Computed values

We ran SevenNet-l3i5 (machine-learned potential) on Mn2Fe4HgGe (R-3m, #166) (remark: not the ground state; doubtful: it relaxed to a cell whose proportions differ from the given one's by over 8%) and found that its ΔH_f is 0.16 eV per atom. Experiment gives AgBr (Fm-3m) at ambient pressure a band gap of 2.5 eV (powder, UV-vis diffuse reflectance). When rock-salt silver monobromide (at 1 GPa) is calculated with GW (G0W0@PBE), the calculated bandgap energy is 1.76 eV. When Al2TaNbS8 (C2) (+3% biaxial strain in the (001) plane, other dimensions held) is calculated with PBEsol (remark: doubtful), the directionally averaged hole effective mass (harmonic mean) is 1.220 m_0. We ran AM05 on AlRh2 (I4/mmm, #139) and found that its DOS within ~0.2 eV of E_F is 1.177 states/eV per atom and its average v_F is 2.936 10⁵ m/s. Experiment gives Pd (Fm-3m) a C44 of 71.2 GPa (0 K, low-temperature limit), a Poisson's ratio of 0.38 (polycrystalline average), a longitudinal speed of sound of 4540 m/s (fcc, 293 K), a transverse speed of sound of 1900 m/s (fcc) and a Debye temperature of 274 K (bulk value). We ran r2SCAN on Pd (Fm-3m) and found that its C44 is 64.83 GPa, its VRH Poisson's ratio is 0.393, its polycrystalline longitudinal sound velocity is 4.517 km s⁻¹, its aggregate shear-wave velocity V_S is 1.900 km s⁻¹ and its θ_D from elastic constants is 259.8 K. When CuInSe2 (copper indium selenide) (R3m, #160) (-1.5% biaxial strain in the (10-10) plane) is calculated with PBE, the DOS within ~0.2 eV of E_F is 0.136 states/eV per atom, the energy difference ΔE with respect to the unstrained lattice is 2.962 meV/atom and the half-trace of the in-plane stress tensor (compression negative) is -1.235 GPa. We ran PBEsol on Ni3CuAl4 (P4/mmm, #123) and found that its ΔH_f is -0.58 eV per atom. We ran r2SCAN on a two-dimensional structure of ordered In0.5Ga0.5Se and found that its directionally averaged hole effective mass (harmonic mean) is 3.034 m_0. When Au2PdSn3 (P-3m1, #164) is calculated with r2SCAN+SOC, the DOS within ~0.4 eV of E_F is 0.361 states/eV per atom. We ran r2SCAN on TiVGe2Si2 (C2, #5) and found that its mean V-site bond distance (CN = 10) is 2.682 angstrom. When ordered Ta0.5Nb0.5N (P3m1, #156) is calculated with MACE-MPA-0 (machine-learned potential), the C44 is 42.03 GPa. When PdNi3Al4 (P4/mmm, #123) is calculated with PBEsol, the ΔH_f is -0.73 eV per atom. We ran PBEsol on SiGeP2O (P21, #4) and found that its electron effective mass m* is 0.35 m_0. When Ge3C (R3m, #160) is calculated with PBE, the C13 is 36.50 GPa, the C33 is 200.8 GPa, the C44 is 54.62 GPa, the VRH Poisson's ratio is 0.235, the Vickers hardness (empirical model) is 7.936 GPa and the polycrystalline longitudinal sound velocity is 5.358 km s⁻¹. In experiments on ScS (Fm-3m), the band gap is 0 eV (metallic, no gap). When rock-salt scandium monosulphide (Fm-3m, #225) is calculated with PW91, the calculated bandgap energy is 0.00 eV. When ordered Ge0.25Si0.75O2 (Immm, #71) (+1.5% biaxial strain in the (001) plane) is calculated with PBEsol, the longest center-to-vertex distance in the Ge coordination polyhedron is 1.883 angstrom and the out-of-plane strain ε_⊥ for the (001) orientation is -0.436 %. When NbW3S2Se6 (P3m1) (+2.4% biaxial strain in the (0001) plane) is calculated with r2SCAN+D3(BJ), the atomic volume is 21.0 Å³/atom. We ran PBE on TaVSe5 (I4mm) (at 4.5 GPa) and found that its lattice parameter along the a axis is 6.671 angstrom, its c is 10.46 angstrom, its mass density is 4.469 g/cm^3, its average nearest-neighbour interatomic distance is 2.296 angstrom, its smallest first-neighbour distance of vanadium is 2.215 angstrom and its longest center-to-vertex distance in the V coordination polyhedron is 2.331 angstrom. When LiCaSnNbO6 (F-43m, #216) is calculated with PBEsol, the atomic volume is 12.6 Å³/atom. We ran PBEsol on Au3In3N2Sb2 (P4mm) (at 1 GPa) and found that its DOS within ~0.2 eV of E_F is 0.414 states/eV per atom. When TaNbO5 (Pmn21, #31) is calculated with PBEsol, the electron effective mass m* is 0.51 m_0. When MnFePt6 (P4/mmm, #123) is calculated with PBEsol, the magnetic moment is 1.09 Bohr magnetons per atom. When Co5Ge2Si3 (P4/mmm) (at 4 GPa) is calculated with PBEsol, the DOS within ~0.2 eV of E_F is 0.628 states/eV per atom, the spin polarisation of the electronic states near the Fermi level is -25.86 % and the maximum local spin moment is 0.534 μ_B. We ran PBEsol on SrCaTi2O6 (I-42m) (+4.5% shear strain between [100] and [001]) (remark: doubtful) and found that its smallest first-neighbour distance of calcium is 2.427 angstrom. When CaCO3 (Pnma) (+2% biaxial strain in the (010) plane) is calculated with PBE+D3(BJ), the electron effective mass m* is 1.40 m_0. We ran PBE on BaAl2HfO6 (P4/mmm) and found that its electron effective mass m* is 0.55 m_0. When CuAl3 (Cmmm) is calculated with r2SCAN, the atomic volume is 14.6 Å³/atom. We ran PBEsol on delafossite CuRhO2 (+3% biaxial strain in the (0001) plane, other dimensions held) (remark: without LO-TO splitting) and found that its top zone-centre optical mode is 646 cm⁻¹. We ran PBE on hcp vanadium metal (P63/mmc, #194) and found that its DOS within ~0.2 eV of E_F is 1.795 states/eV per atom. We ran PET-OMAD-S (machine-learned potential) on a sheet of PtTe2 (+1% biaxial strain in its plane) (remark: without LO-TO splitting) and found that its top zone-centre optical mode is 184 cm⁻¹. When RbC8 (rubidium graphite) (P6/mmm, #191) (-1.5% biaxial strain in the (0001) plane) is calculated with PBE, the atomic volume is 13.9 Å³/atom. When Al2PAs (P3m1) (+3% uniaxial strain along [0001], other dimensions held) is calculated with r2SCAN+D3(BJ), the electron effective mass m* is 0.33 m_0.